Q: What does r2SCAN+D3(BJ) give for rhombohedral ordered In1.5Ga0.5O3 in R3 (+2.4% isotropic strain within the (0001) plane)?
A: The mean atomic volume is 12.1 Å³ per atom.

Q: What does MACE-MPA-0 (machine-learned potential) give for trigonal CdSiNSb in P3m1 (-0.75% strain applied along the [1-100] axis)?
A: The mean atomic volume is 21.6 Å³ per atom.

Task: estimate the PET-OMat-S (machine-learned potential) result for rhombohedral CuSbS2 in R3m.
Answer: mean atomic volume 22.6 Å³ per atom
In the lab, CuSbS2 (Pnma) shows a volume of 20.69 Å³/atom (diffraction).

Q: What does MACE-MPA-0 (machine-learned potential) give for orthorhombic MnCoPdNi in Pmm2?
A: The mean atomic volume is 12.9 Å³ per atom.

Task: estimate the revTPSS result for Ruddlesden-Popper Sr2ZrO4 (+0.8% isotropic strain within the (001) plane).
Answer: mean atomic volume 15.8 Å³ per atom

Q: What does SevenNet-l3i5 (machine-learned potential) give for Na4LiF5 in R-3m (-0.5% uniaxial strain along [0001])?
A: The mean atomic volume is 12.0 Å³ per atom.

Q: What does DFT-PBEsol give for Li2TaNbO6 in C2 (+2.4% uniaxial strain along [010])?
A: The mean atomic volume is 12.1 Å³ per atom.

Task: estimate the PET-MAD-S 1.6 (machine-learned potential) result for zinc-blende SiGe in F-43m (+2.4% biaxial strain in the (110) plane).
Answer: mean atomic volume 22.2 Å³ per atom

Task: estimate the DFT-PBEsol result for VNiSi in F-43m.
Answer: mean atomic volume 13.4 Å³ per atom

Task: estimate the DFT-r2SCAN result for orthorhombic ordered Cd0.5Zn0.5O in Pmc21 (P1 configuration, 67% heteroatomic pairs).
Answer: mean atomic volume 14.0 Å³ per atom

Q: What does rSCAN give for rock-salt LiBr in Fm-3m (at 1.5 GPa)?
A: The mean atomic volume is 19.7 Å³ per atom.
In the lab, LiBr (Fm-3m) at ambient pressure shows a volume of 20.81 Å³/atom (diffraction).

Task: estimate the DFT-PBE result for fcc Ir in Fm-3m.
Answer: mean atomic volume 14.5 Å³ per atom
Experiment gives it a volume of 14.15 Å³/atom (diffraction).

Q: What does MACE-MPA-0 (machine-learned potential) give for tetragonal ordered Si0.75Ge0.25 in P-4m2?
A: The mean atomic volume is 21.1 Å³ per atom.

Q: What does DFT (LDA) give for tetragonal ordered CdS0.5Se0.5 in P4/mmm?
A: The mean atomic volume is 20.7 Å³ per atom.

Q: What does DFT-PBE give for InCuNiSn in Pmm2?
A: The mean atomic volume is 18.3 Å³ per atom.

Q: What does DFT-PBEsol give for MgFeO2 in C2/m (remark: not the ground state)?
A: The mean atomic volume is 9.5 Å³ per atom.

Task: estimate the DFT-PBEsol result for tetragonal CaNiGeH in P4/nmm (-0.5% isotropic strain within the (100) plane).
Answer: mean atomic volume 14.6 Å³ per atom
When unstrained CaNiGeH (P4/nmm) is measured, the volume is 15.56 Å³/atom (diffraction).

Task: estimate the DFT-PBE result for InGa3N2As2 in Pm (at 12 GPa).
Answer: mean atomic volume 16.5 Å³ per atom

Q: What does SevenNet-l3i5 (machine-learned potential) give for Li6CS in P-6m2?
A: The mean atomic volume is 12.8 Å³ per atom.

Task: estimate the PET-OMat-S+D3(BJ) (machine-learned potential) result for trigonal ordered W0.5Mo0.5S1.5Te0.5 in P3m1 (+1% isotropic strain within the (0001) plane).
Answer: mean atomic volume 19.3 Å³ per atom

Task: estimate the PET-OMat-S (machine-learned potential) result for NiCu2Al3 in P4/mmm.
Answer: mean atomic volume 12.8 Å³ per atom

Q: What does DFT-PBEsol give for Ba4Bi3 in I-43d (-1.5% biaxial strain in the (111) plane)?
A: The mean atomic volume is 40.5 Å³ per atom.
Measurements on unstrained Ba4Bi3 (I-43d) find a volume of 41.94 Å³/atom (diffraction).

Q: What does PET-OMat-S (machine-learned potential) give for CaFeCoP2 in I-4m2?
A: The mean atomic volume is 14.4 Å³ per atom.

Task: estimate the r2SCAN+rVV10 result for r-BN in R3m.
Answer: mean atomic volume 8.8 Å³ per atom
Experiment gives BN (F-43m) a volume of 5.91 Å³/atom (diffraction).